Computed values

Within HSE06+D3, NdScO3 [Pnma] is found to have an atomic volume of 13 Å³/atom. In experiments on NdScO3 (Pnma), the volume is 12.91 Å³/atom (diffraction). Within revPBE, lanthanum copper oxyselenide [No. 129] is found to have an atomic volume of 19 Å³/atom. When it is measured, the volume is 18.19 Å³/atom (diffraction). scandium trichloride [No. 148] was studied in HSE, where its computed electronic band gap equals 5.5 eV. rutile-type iron difluoride was studied in PBE+U, where its isotropic modulus of rigidity equals 31.4 GPa, its isotropic modulus of elasticity E equals 84.7 GPa, its ν (polycrystalline) equals 0.347, its elastic stiffness constant C11 equals 111 GPa, its elastic stiffness constant C12 equals 81.9 GPa and its elastic stiffness constant C13 equals 75.1 GPa. In experiments on it, the C11 is 126.5 GPa (1.5 K), the C12 is 92.75 GPa (298 K) and the C13 is 88.81 GPa (298 K). Within r2SCAN-L, pyrite-type rhodium diselenide [No. 205] is found to have an atomic volume of 19 Å³/atom. Measurements on it find a volume of 17.84 Å³/atom (diffraction). Ta2Sn2O7 [No. 227] was studied in r2SCAN+rVV10, where its atomic volume equals 14 Å³/atom. Experiment gives it a volume of 13.08 Å³/atom (diffraction). Within HSE06+D3, V4GaS8 [No. 216] is found to have a computed electronic band gap of 0.9 eV. Experiment gives it a band gap of 0.26 eV (cubic lacunar spinel, single crystal, 300 K, infrared reflectivity). Within r2SCANh, half-Heusler PdErSb is found to have a B_0 of 102 GPa. Within BLYP, hexagonal perovskite Nb4Ba5O15 is found to have an atomic volume of 15 Å³/atom. Experimentally, it has a volume of 14.28 Å³/atom (298 K, diffraction). Within r2SCAN+D3, jamesonite FePb4Sb6S14 is found to have an elastic stiffness constant C33 of 59.2 GPa, an elastic stiffness constant C44 of 23.7 GPa and an elastic stiffness constant C66 of 12.3 GPa. Within LAK, antifluorite diberyllium carbide is found to have a lattice parameter a of 4.320 Å. Experiment gives Be2C (Fm-3m) a = 4.33 Å (CaF2 type). Li2TiGeO5 [P4/nmm] was studied in r2SCAN0 (remark: of the electrons alone, at long wavelengths), where its index of refraction equals 1.79 and its refractive index anisotropy (Δn) equals 0.0490. Zr5Ge3 [No. 193] was studied in OFR2, where its magnetic moment equals 0.0 μB per atom. Within PBE0, chalcopyrite manganese germanium diarsenide is found to have a formation energy from the elements of -0.2 eV/atom. Within RPBE, thallium bismuth disulfide [No. 166] is found to have an atomic volume of 29 Å³/atom. When it is measured, the volume is 26.59 Å³/atom (295 K, diffraction). Within BEEF-vdW, pyrite-type nickel disulphide (remark: in its own antiferromagnetic order) is found to have a magnetic moment of 0.0 μB per atom.